DFT results

With PET-OMat-S (machine-learned potential), we obtain for the (001) surface of AgAsS (Pnma) (14.8 Å film) a surface energy of 0.70 J/m2.
With PBEsol, we obtain for the Ga(Zn) defect (site 2 of 2) in wurtzite-derived Zn3MoN4 (substituted fraction x = 1/12) (remark: doubtful: the moment doesn't fit the electron count, so bands are partly filled on this k-mesh) a net spin moment of the cell of 0.840 μB and a largest spin moment on one atom of 0.117 μB.
Calculations on the neutral Vac(F) defect (site 2 of 3) in orthorhombic CsY2F7 (Cmmm) (40 atoms per supercell) with HSE06 yield a mean outward shift of the defect site's first shell of neighbours of -0.009 Å and a largest shift of a host atom of 0.040 Å.
Calculations on the Pt(Si) defect (site 1 of 2) in two-layer pseudowollastonite (monocalcium silicate) (substituted fraction x = 1/6) with HSE06 yield a lattice constant a of 12.24 Å, a lattice constant b of 6.699 Å, a lattice constant c of 10.67 Å, a mean distance from the doped site to its 4 nearest neighbours of 1.942 Å and a change in volume per atom of 1.754 %.
With HSEsol, we obtain for monoclinic TiSTe (P2/m) a density of states within about 0.4 eV of the Fermi level of 0.205 states/eV per atom.
With PBEsol, we obtain for TaPt2 (I4/mmm) a density of states within about 0.4 eV of the Fermi level of 0.402 states/eV per atom.
Calculations on tetragonal PdCuZnAl (P4mm) with MACE-MPA-0 (machine-learned potential) yield a shear modulus (Hill average) of 38.62 GPa, a Young's modulus (Hill average) of 104.8 GPa, an elastic constant C11 of 137.6 GPa, an elastic constant C12 of 115.4 GPa, an elastic constant C13 of 111.5 GPa and an elastic constant C33 of 150.1 GPa.
Calculations on the P(O) defect in orthorhombic LiH2OCl (Pmma) (substituted fraction x = 1/8) with r2SCAN+rVV10 yield a theoretical widest gap near the Fermi level of 2.329 eV and a theoretical gap between filled and empty levels of 1.986 eV.
Calculations on the (010) surface of BaPt2GeBi (P21/m) (7.0 Å film) with HISS+SOC (remark: doubtful: it includes the strain energy of another functional's geometry) yield a surface energy of 0.70 J/m2.
Calculations on Pb substituting for In in Ag7In (Fm-3m) (1 in 4) with BEEF-vdW (remark: doubtful: it includes the strain energy of another functional's geometry) yield a substitution energy of 0.64 eV.
With HSE06, we obtain for the orthorhombic CoAsO4 (110) surface (Imma) (4.0 Å thick layer) a mean distance to the nearest neighbour of 1.719 Å, a distance between the film's outermost nuclei of 3.805 Å and a shortest distance between two atoms of 1.684 Å.
Calculations on a neutral Zn vacancy in BaCaZnS3 (Cmcm) (36-atom cell, from the pure elements) with PBEsol (remark: doubtful) yield a formation energy of 3.77 eV.
With PET-OMat-S (machine-learned potential), we obtain for HfZr3Mo2Ge4 (Amm2) a volume of 17.9 Å³/atom.
Calculations on the Nb(Ge) defect in kesterite CZGeS (substituted fraction x = 1/4) with r2SCAN yield a net spin moment of the cell of 1 μB and a largest spin moment on one atom of 0.734 μB.
With vdW-DF2, we obtain for Lu substituting for Sc (14-fold site) in Mg5Sc3 (Cmmm) (1 in 12) (remark: doubtful: it includes the strain energy of another functional's geometry) a substitution energy of 0.07 eV.
Calculations on the Sb(Ag) defect in chalcopyrite silver indium ditelluride (substituted fraction x = 1/8) with HSE06 yield a theoretical widest gap near the Fermi level of 0.654 eV and a theoretical gap between filled and empty levels of 0.000 eV. Measurements on undoped AgInTe2 (I-42d) find a band gap of 1.03 eV.